DFT results

Co2AlGe2 (space group P-3m1) by DFT (PBEsol) => elastic constant C33 362.9 GPa, elastic constant C44 61.24 GPa, VRH Poisson's ratio 0.297, longitudinal sound velocity vl (polycrystalline) 5.905 km s⁻¹, transverse acoustic velocity vT in polycrystalline form 3.170 km s⁻¹, Debye temperature from elastic constants 445.9 K
full-Heusler Co2FeGe, +1.6% [111] uniaxial strain, lateral dimensions fixed by LAK => magnetic moment per atom 1.50 μB per atom; vs expt.: unstrained Co2FeGe (Fm-3m): saturation moment per atom = 1.427 μB (polycrystal, 1.8 K, VSM)
ZrNbS3Te (space group P3m1) by r2SCAN+rVV10 => calculated density 4.859 g/cm³, mean distance to the closest neighbouring atom 2.578 angstrom, lattice parameter a 3.585 angstrom, c lattice constant 12.52 angstrom, average distance from the Nb site to its 6 nearest neighbors 2.521 angstrom
BaRhSi3 (space group #107) by hybrid DFT (HSE06) => average DOS within approximately ±0.2 eV of the Fermi level 0.327 states/eV per atom
CdCl6Ge2 (space group #12) by r2SCAN+rVV10+SOC (remark: doubtful) => directional harmonic mean hole mass ⟨1/mh*⟩⁻¹ 1.577 mₑ
2H-CuO2Y, at p = 10 GPa by DFT (PBEsol) => lowest ω_opt(Γ) (< 0 if imaginary) 15.81 1/cm
Ni4Pt (space group #87), ε_[110] = -4.5%, uniaxial by DFT (r2SCAN) => magnetic moment per atom 0.69 μB per atom
InN5Sc2Y2 (space group #71) by DFT (r2SCAN) => formation energy per atom -1.59 eV/atom
PtY3Zn2 (space group #123) by WC => average DOS within approximately ±0.2 eV of the Fermi level 0.667 states/eV per atom
L12 MnNi3, ε_[001] = -2%, uniaxial by HISS (remark: doubtful: the run may have ended in a false, metastable or unconverged electronic or spin state) => average DOS within approximately ±0.2 eV of the Fermi level 0.297 states/eV per atom, electron spin polarization in an energy window around EF -27.49 %, E_strained − E_unstrained 0.590 meV per atom, stress along the uniaxial loading direction (positive for tension) -1.294 GPa
Au5Fe (space group #65) by PET-OMat-S (machine-learned potential) (remark: without LO-TO splitting) => highest phonon wavenumber at q = 0 (without LO–TO splitting) 150 1/cm
Ir2Pd3 (space group C2/m) by AM05 => average DOS within approximately ±0.4 eV of the Fermi level 1.301 states/eV per atom
Al2Ge2O8Sr (space group #147) by WC (remark: doubtful: it includes the strain energy of another functional's geometry) => formation energy per atom -2.45 eV/atom
BeBrCl3Cu2 (space group #8), (010) in-plane biaxial strain of -2.4%, no out-of-plane cell relaxation by PET-OMat-S (machine-learned potential) (remark: without LO-TO splitting) => highest phonon wavenumber at q = 0 (without LO–TO splitting) 543 1/cm
NaAgF2 (space group P21/m), -1% uniaxial strain along [100] by DFT (PBEsol) => mean atomic volume 13.3 Å^3/atom
HgMgSe4Zn2 (space group #115), (001) in-plane biaxial strain of -1.5% by r2SCAN50 (remark: doubtful: differences from other cells or methods may come from unequal k-meshes, smearings or other settings) => calculated bandgap 4.02 eV
AlInO6Y2 (space group #8), (100) in-plane biaxial strain of -3%, no out-of-plane cell relaxation by DFT (r2SCAN) => E_strained − E_unstrained 30.78 meV per atom, mean in-plane normal stress in the tension-positive convention -13.77 GPa
FeCN2 (space group R-3m) by DFT (PBEsol) => formation energy per atom 0.16 eV/atom
Ag2Ti (space group #63) by PBEsol+SOC (remark: not the ground state) => average DOS within approximately ±0.2 eV of the Fermi level 0.522 states/eV per atom, maximum atom-resolved spin moment 0.495 μB, magnitude of the largest atomic orbital magnetic moment 0.004 μB
Cs2SSe4Ta2Te (space group #1) by DFT (PBEsol) => formation energy per atom -0.96 eV/atom
Ni6Sc4TiV (space group #12), at p = 15 GPa by BEEF-vdW => mean atomic volume 13.6 Å^3/atom
CdHg2ZnS4 (space group Cm), -1.5% uniaxial strain along [100] by GW (G0W0@HSE06) => calculated minimum direct band gap 1.506 eV
FrI2K2ORb (space group #107) by r2SCAN+D3(BJ)-ATM (remark: without LO-TO splitting) => highest phonon wavenumber at q = 0 (without LO–TO splitting) 270 1/cm
CdSeTeZn (space group #156) by DFT (r2SCAN) => formation energy per atom -0.63 eV/atom